Within RPBE, ordered W$_{0.875}$Mo$_{0.125}$ [C2/m] is found to have a mean density of states in a window of roughly ±0.2 eV centred on E$_F$ of 0.476 states/eV per atom.
Within HSE06+D3(BJ), a sheet of In$_2$Te$_3$ is found to have a calculated band gap of 1.37 eV.
marcasite-type RuSb$_2$ [Pnnm] (-1.5% isotropic strain within the (100) plane) was studied in PBEsol, where its atomic volume equals 20.6 A^3/atom. As measured, unstrained RuSb2 (Pnnm) has a volume of 21.05 Å³/atom (diffraction).
Within LDA, La$_2$O$_3$ [P6/mmm] (+1% isotropic strain within the (0001) plane) is found to have a calculated band gap of 1.38 eV. Experiment gives unstrained La2O3 (P-3m1) a band gap of 5.5 eV.
Hg5S3Se2 [R3m] was studied in PBE, where its ΔH$_f$ equals -0.15 eV per atom.
AgMn$_4$O$_8$ [R-3m] was studied in PBEsol (remark: doubtful), where its mean density of states in a window of roughly ±0.4 eV centred on E$_F$ equals 0.327 states/eV per atom and its DOS spin polarization near E$_F$ equals -96.24 %.
Within SevenNet-0 (machine-learned potential), KNaO$_6$Ta$_2$ [P4/mmm] (+2.4% isotropic strain within the (110) plane) is found to have an atomic volume of 13.3 A^3/atom.
Within PET-OMAD-S (machine-learned potential), ordered Sn$_{0.3}$Ge$_{0.3}$Si$_{0.4}$ [Imm2] (remark: without LO-TO splitting) is found to have a highest-frequency Γ mode without LO–TO splitting of 361 1/cm.
Within SCAN, Cl$_6$K$_2$Mo [Fm-3m] (+2.25% isotropic strain within the (111) plane) is found to have a total magnetic moment per atom of 0.22 μ_B/atom.
tetragonal Ruddlesden–Popper La$_4$Ni$_3$O$_{10}$ (-1.6% isotropic strain within the (001) plane) was studied in PET-OMat-S (machine-learned potential), where its energy relative to the unstrained structure equals 6.231 meV atom⁻¹ and its ⟨σ$_∥$⟩ (tension positive) equals -5.157 GPa.
ordered Sn$_{0.125}$Ge$_{0.125}$Si$_{0.75}$ [R3m] was studied in MACE-MPA-0 (machine-learned potential), where its ΔH$_f$ equals 0.07 eV per atom.
AsLiN$_4$NaP [I-4] was studied in PBEsol (remark: without LO-TO splitting), where its highest-frequency Γ mode without LO–TO splitting equals 946 1/cm.
AgMgN [Pnma] (ε_[100] = +0.8%, uniaxial) was studied in PBEsol, where its atomic volume equals 12.9 A^3/atom.
Within SevenNet-0 (machine-learned potential), purple plague (AuAl2) [Fm-3m] (on the lattice of AuGa2) is found to have a longitudinal wave velocity of the polycrystalline aggregate of 3.542 km s⁻¹, a polycrystalline transverse sound velocity of 1.414 km s⁻¹ and an elastic Debye temperature θ$_D$ of 175.8 K. Experiment gives unstrained AuAl2 (CaF2 type, Fm-3m) a Debye temperature of 297 K (calorimetric, from 1.4-4.2 K heat capacity, low-temperature calorimetry).
SnSi4C5 [R3m] (at 6 GPa) was studied in r2SCAN, where its calculated lowest direct band-gap energy E$_{dir}$ equals 3.014 eV.
CoMnSb$_4$ [P2/m] (ε_[100] = -2%, uniaxial) was studied in MACE-MPA-0 (machine-learned potential), where its energy relative to the unstrained structure equals 1.613 meV atom⁻¹ and its axial stress under uniaxial loading (tensile positive) equals -1.105 GPa.
Within LDA, PdAuAgBi [R-3m] (at 5 GPa) is found to have a mean density of states in a window of roughly ±0.2 eV centred on E$_F$ of 0.294 states/eV per atom.
Ag$_3$CsO$_2$ [P-3m1] (+1.6% isotropic strain within the (0001) plane) was studied in PET-OMat-S (machine-learned potential), where its energy relative to the unstrained structure equals 1.766 meV atom⁻¹ and its ⟨σ$_∥$⟩ (tension positive) equals 0.604 GPa.
Within PBEsol, pyrochlore Cd$_2$O$_7$Os$_2$ is found to have an atomic volume of 11.9 A^3/atom.
SSe$_3$SnZr [P3m1] (-2.4% isotropic strain within the (0001) plane) was studied in HSE06@PBE, where its calculated lowest direct band-gap energy E$_{dir}$ equals 1.661 eV.
Within PET-OMat-S (machine-learned potential), Ba$_2$O$_6$SnTi [Pmm2] is found to have an atomic volume of 14.1 A^3/atom.
wurtzite InSb [P6$_3$mc] (+2.25% shear deformation between [0001] and [11-20]) was studied in PBE+D3(BJ), where its energy relative to the unstrained structure equals 0.828 meV atom⁻¹ and its shear component of the stress tensor equals 0.335 GPa.
Within PBE+U, F$_6$NaPtV [P4$_2$nm] is found to have a largest local magnetic moment (spin contribution) of 1.840 Bohr magnetons.
Ga$_2$O$_4$Pb [Ama2] was studied in PBEsol, where its ΔH$_f$ equals -1.73 eV per atom.
Within LDA, As$_4$CsFe$_4$Rb [Cmmm] (-3.6% isotropic strain within the (100) plane) is found to have a total magnetic moment per atom of 0.33 μ_B/atom.
Within PBEsol, AsNa$_3$ [Fm-3m] is found to have an a-axis length of 7.092 Å, a volumetric mass density of 2.680 g/cm3 and an average nearest-neighbor distance of 3.071 Å. When AsNa3 (P63/mmc) is measured, the density is 2.36 g/cm³.
Bi2TeSe [P3m1] was studied in LDA (remark: doubtful: the k-points may have missed a band edge, or a crossing of bands), where its calculated lowest direct band-gap energy E$_{dir}$ equals 0.173 eV.
Within LDA, B$_2$FeNi [Pmn2$_1$] (-2% isotropic strain within the (001) plane) is found to have a longest B bond length in the first coordination shell of 2.128 Å and a perpendicular strain ε$_⊥$ along the (001) normal of 1.787 %.
AlLa$_2$O$_6$Sc [P4/mmm] (at p = 7.5 GPa) was studied in PBEsol (remark: without LO-TO splitting), where its highest-frequency Γ mode without LO–TO splitting equals 803 1/cm.
Within r2SCAN, AuCu3-type Ga$_3$Lu is found to have an atomic volume of 18.2 A^3/atom. Experiment gives Ga3Lu (Pm-3m) a volume of 18.11 Å³/atom (diffraction).
Within PBEsol, O$_8$SiSnTi$_2$ [Pmmm] (at p = 8 GPa) is found to have a m$_e$* of 0.83 m0.
Within r2SCAN+D3(BJ), BiSbSe$_3$ [C2/m] is found to have an a-axis length of 14.80 Å, a lattice constant b of 4.009 Å, a c lattice constant of 9.649 Å, a volumetric mass density of 6.614 g/cm3, an average nearest-neighbor distance of 2.680 Å and a cell angle beta (conventional cell) of 95.44 degrees.